First-principles data

## Hf<sub>2</sub>Al [I4/mcm]
r²SCAN results
highest mode slope: 4.4 cm-1/GPa
highest mode Gruneisen parameter: 1.21
least Gruneisen parameter of modes from 50 cm-1: 0.8
bulk modulus: 116 GPa

## LaPtGa [Pnma]
r²SCAN results
highest mode slope: 2.9 cm-1/GPa
highest mode Gruneisen parameter: 1.56
least Gruneisen parameter of modes from 50 cm-1: 1.3
bulk modulus: 100 GPa

## BiSbS<sub>3</sub> [Pnma]
r2SCAN+rVV10 results
highest mode slope: -1.3 cm-1/GPa
highest mode Gruneisen parameter: -0.13
least Gruneisen parameter of modes from 50 cm-1: -0.23
bulk modulus: 32 GPa

## half-Heusler ScNiBi [F-43m]
r²SCAN results
highest mode slope: 4.3 cm-1/GPa
highest mode Gruneisen parameter: 1.94
least Gruneisen parameter of modes from 50 cm-1: 1.81
bulk modulus: 99 GPa

## Mg<sub>2</sub>GeO<sub>4</sub> [Pnma]
r²SCAN results
highest mode slope: 5.2 cm-1/GPa
highest mode Gruneisen parameter: 0.78
least Gruneisen parameter of modes from 50 cm-1: -0.4
bulk modulus: 121 GPa
experiment: bulk modulus 120 GPa (Brillouin spectroscopy)

## G-phase Hf<sub>6</sub>Ni<sub>16</sub>Si<sub>7</sub>
r²SCAN results
highest mode slope: 3.8 cm-1/GPa
highest mode Gruneisen parameter: 1.94
least Gruneisen parameter of modes from 50 cm-1: 1.5
bulk modulus: 214 GPa

## Zr4Al3 [P6/mmm]
r²SCAN results
highest mode slope: 5.6 cm-1/GPa
highest mode Gruneisen parameter: 1.60
least Gruneisen parameter of modes from 50 cm-1: 0.4
bulk modulus: 112 GPa

## NiB [Pnma]
r²SCAN results
highest mode slope: 3.1 cm-1/GPa
highest mode Gruneisen parameter: 1.08
least Gruneisen parameter of modes from 50 cm-1: 1.08
bulk modulus: 273 GPa

## CaMn<sub>3</sub>(CO<sub>3</sub>)<sub>4</sub> [R32]
r2SCAN+U results
highest mode slope: 4.7 cm-1/GPa
highest mode Gruneisen parameter: 0.32
least Gruneisen parameter of modes from 50 cm-1: -2.6
bulk modulus: 99 GPa

## AgTa<sub>2</sub>F<sub>12</sub> [P-1]
r2SCAN+rVV10 results
highest mode slope: 2.1 cm-1/GPa
highest mode Gruneisen parameter: 0.06
least Gruneisen parameter of modes from 50 cm-1: -0.1
bulk modulus: 21 GPa

## ferroelectric LiTaO<sub>3</sub> [R3c]
r²SCAN results
highest mode slope: 3.1 cm-1/GPa
highest mode Gruneisen parameter: 0.46
least Gruneisen parameter of modes from 50 cm-1: 0.46
bulk modulus: 133 GPa
experiment: bulk modulus 125.9 GPa (single crystal, 298 K, constant E, Reuss value from measured single-crystal elastic constants)

## Hg2OCl [C2/c]
r²SCAN results
highest mode slope: 6.6 cm-1/GPa
highest mode Gruneisen parameter: 0.64
least Gruneisen parameter of modes from 50 cm-1: 0.17
bulk modulus: 54 GPa